First-principles data

Neutral Ti$_{\mathrm{Li}}$ in LiTiNO [Pmmn, #59] (32-atom cell, from the pure elements) was studied in DFT (r2SCAN) (remark: doubtful: it includes the strain energy of another functional's geometry), where its formation energy equals -1.03 eV.
The (001) face of Sr$_2$O$_5$I [C2, #5] (16.9 Å film) was studied in BEEF-vdW, where its density of states within about 0.2 eV of the Fermi level equals 0.475 states/eV per atom.
The (001) face of gadolinium vanadate [I4$_1$/a, #88] (11.3 Å film) was studied in DFT (r2SCAN), where its surface energy equals 0.82 J/m2.
Within DFT (r2SCAN), the (100) face of InCu$_3$Au$_4$Sn$_4$ [C2/m, #12] (13.2 Å film) is found to have a density of states within about 0.2 eV of the Fermi level of 0.346 states/eV per atom.
Within DFT-PBEsol, CrIr$_2$Ru$_3$ [Amm2, #38] is found to have a calculated band gap of 0.00 eV.
Within hybrid DFT (HSE06), L12 AuCu3 [Pm-3m] is found to have a volume of 13.4 Å³/atom. As measured, it has a volume of 13.08 Å³/atom (diffraction).
Within DFT (LDA), S$_{\mathrm{As}}$ (site 2 of 2) in In$_4$As$_3$Sb [Pmm2, #25] (1 in 12) (remark: doubtful: it includes the strain energy of another functional's geometry) is found to have a substitution energy of -0.50 eV.
Within r2SCAN+SOC, Sn$_{\mathrm{Al}}$ in MoSi2-type Au$_2$Al [I4/mmm, #139] (1 in 16) is found to have a substitution energy of 1.38 eV.